DFT results

DFT (PBEsol) run on CsCl-type CoAl finished: formation energy per atom = -0.6 eV atom⁻¹; vs experimental value: formation enthalpy -26.4 kcal/mol (CsCl type)
PBEsol+D3 run on B3 ZnO, (110) face, slab thickness = 6.4 Å finished: valence band maximum below the vacuum level = 5.9 eV; vs experimental value: ZnO (P63mc): ionisation energy 7.82 eV (photoemission threshold)
PET-OMAD-S+D3(BJ) (machine-learned potential) run on Hg₅SSe₂Te₂ (space group R3m, #160), (112̄0) face, slab thickness = 6.6 Å finished: γ_surf = 0.4 J m⁻²
DFT (PBEsol) run on MnS2 (space group Pnma) (remark: not the ground state) finished: density of states N(E) averaged over approximately EF ± 0.4 eV = 0.614 states/eV per atom, spin polarisation near the Fermi level = -24.63 %, largest single-site spin moment (m_max) = 2.482 Bohr magnetons; vs experimental value: MnS2 (Pa-3): ordered moment 5 μB (for Mn, 4.2 K)
DFT (PBE) run on CrNbS2Se2 (space group P2/m) finished: density of states N(E) averaged over approximately EF ± 0.2 eV = 0.351 states/eV per atom, spin polarisation near the Fermi level = 16.21 %, largest single-site spin moment (m_max) = 2.856 Bohr magnetons
LAK run on ZrTi₃N₄ (zirconium titanium nitride) (space group Pm3̄m, #221), neutral zirconium on the titanium site (ZrTi), supercell of 32 atoms finished: density of states N(E) averaged over approximately EF ± 0.4 eV = 0.397 states/eV per atom
DFT (PBE) run on WSe₂ (tungsten selenide), gallium replacing tungsten (GaW) in a sheet, sublattice concentration 1/12 (remark: doubtful: it includes the strain energy of another functional's geometry) finished: energy of substitution = 3.5 eV
HSE06 hybrid DFT run on tetradymite-type Sb2SeTe2 (space group R-3m), sheet, 2 layers finished: valence band maximum below the vacuum level = 4.9 eV
r2SCAN meta-GGA run on Cd₃SeTe₂ (space group Imm2, #44) finished: lattice parameter a = 4.544 Å, b lattice parameter = 13.63 Å, c-axis lattice parameter = 6.399 Å, ρ = 5.627 g/cm3, mean NN distance = 2.723 Å, minimum interatomic distance = 2.663 Å
vdW-DF run on LaMnSi₂ (lanthanum manganese silicide) (space group Cmcm, #63), neutral vacancy on the lanthanum sublattice (VLa), 32-atom supercell, elemental reference states (remark: doubtful: it includes the strain energy of another functional's geometry) finished: E_f = 3.6 eV
r2SCAN meta-GGA run on Hf₃ZrO₈ (hafnium zirconium oxide) (space group P4̄m2, #115), neutral vacancy on the hafnium sublattice (VHf) (site 1 of 2), supercell of 48 atoms finished: net spin magnetic moment per cell = 4 Bohr magnetons, largest single-site spin moment (m_max) = 0.636 Bohr magnetons
WC run on Sr₂Co₂O₅ (strontium cobalt oxide) (space group P4/mmm, #123) (remark: doubtful) finished: density of states N(E) averaged over approximately EF ± 0.4 eV = 0.556 states/eV per atom, spin polarisation near the Fermi level = -84.24 %
DFT (PBE) run on zircon-type LuVO₄ (space group I4₁/amd, #141), neutral vacancy on the vanadium sublattice (v_{V}), 36-atom supercell, elemental reference states finished: E_f = 16.4 eV
DFT-LDA run on C15 TaV₂ (space group Fd3̄m, #227), neutral vacancy on the vanadium sublattice (v_{V}), 24-atom simulation cell, Ta-rich chemical potentials (remark: doubtful: it includes the strain energy of another functional's geometry) finished: E_f = 2.9 eV
r2SCAN meta-GGA run on Ga₃AlN₂AsP (space group Cm, #8) (remark: doubtful: it includes the strain energy of another functional's geometry) finished: formation energy per atom = -0.4 eV atom⁻¹
DFT (PBE) run on intermetallic AuCo₂NiSn₄ (space group P2/m, #10) finished: mean atomic volume = 19 Å^3/atom
DFT (PBEsol) run on quartz (SiO₂) (space group P3₂21, #154), (0001) face, slab thickness = 5.4 Å finished: γ_surf = 2.4 J m⁻²; vs experimental value: SiO2 (quartz, P3121): mean surface energy 0.78 J/m² (powder)
CHGNet 0.3.0 (machine-learned potential) run on Mn₂V₂O₇ (manganese vanadium oxide) (space group C2/m, #12) finished: mean atomic volume = 13 Å^3/atom; vs experimental value: volume 12.85 Å³/atom (diffraction)
DFT (PBE) run on HfZrO4 (space group P21/m), (010) surface, 5.4 Å film finished: valence band maximum below the vacuum level = 5.9 eV
SevenNet-l3i5 (machine-learned potential) run on MgCd₃O₄ (magnesium cadmium oxide) (space group Pm3̄m, #221) finished: bulk elastic modulus = 130 GPa
DFT (PBEsol) run on MgZnO₂ (magnesium zinc oxide) (space group Cm, #8), indium replacing zinc (InZn), biaxially strained by -1.5% in the (101̄0) plane ({211} in cubic notation), substituted fraction 1/9 finished: lattice parameter a = 5.783 Å, b lattice parameter = 3.186 Å, c-axis lattice parameter = 5.557 Å, average bond length at the dopant site (4 nearest neighbors) = 2.097 Å, volume change per atom = 1.638 %
DFT (PBEsol) run on zinc-blende SiC, (110) face, 6.2 Å film with H-terminated surfaces finished: calculated energy band gap = 2.3 eV; vs experimental value: bulk SiC (3C, F-43m): band gap 2.3 eV (indirect)
DFT (PBEsol) run on intermetallic Fe₅Co (space group Cmmm, #65), (010) face, slab thickness = 17.9 Å finished: total magnetic moment per atom = 2.3 μ_B/atom
PBE+D3(BJ) run on 2H-TaS₂ finished: lattice parameter a = 3.300 Å, c-axis lattice parameter = 11.74 Å, ρ = 7.348 g/cm3, mean NN distance = 2.467 Å, mean interlayer distance = 5.871 Å; vs experimental value: a = 3.315 Å (powder X-ray diffraction), density 6.86 g/cm³ (hexagonal)
r2SCAN meta-GGA run on Ga₄SbAs₃ (space group P4̄3m, #215), neutral arsenic on the antimony site (AsSb), 32-atom supercell, elemental reference states (remark: doubtful: it includes the strain energy of another functional's geometry) finished: E_f = -0.4 eV
SevenNet-0 (machine-learned potential) run on Ba2ZrNbO6 (space group P4/mmm), neutral Nb interstitial, 30-atom cell, from the pure elements finished: E_f = 6.4 eV
DFT (PBE) run on HfWO₄ (hafnium tungsten oxide) (space group Pmn2₁, #31), (100) face, slab thickness = 9.1 Å (remark: doubtful: the cells may differ in a second way, such as a distortion that only some of them made, so their differences needn't come from the stated change) finished: γ_surf = 0.9 J m⁻²
DFT (PBE) run on NiZrP2 (space group P4/nmm), (100) surface, 7.2 Å film finished: density of states N(E) averaged over approximately EF ± 0.2 eV = 0.670 states/eV per atom
DFT (PBEsol) run on WMoSi₄ (tungsten molybdenum silicide) (space group C2/m, #12), (100) face, slab thickness = 4.0 Å finished: WF = 4.8 eV
r²SCAN+rVV10 run on H2CoO2 (space group P-3m1), sheet, 1 layer finished: WF = 1.8 eV
DFT (PBE) run on In₃Al₅GaN₉ (indium aluminum gallium nitride) (space group Cm, #8), near configuration finished: shortest Ga–Ga distance = 3.158 Å
r2SCAN meta-GGA run on Si₅C (space group I4̄m2, #119), arsenic replacing carbon (AsC), sublattice concentration 1/5 finished: energy of substitution = -1.7 eV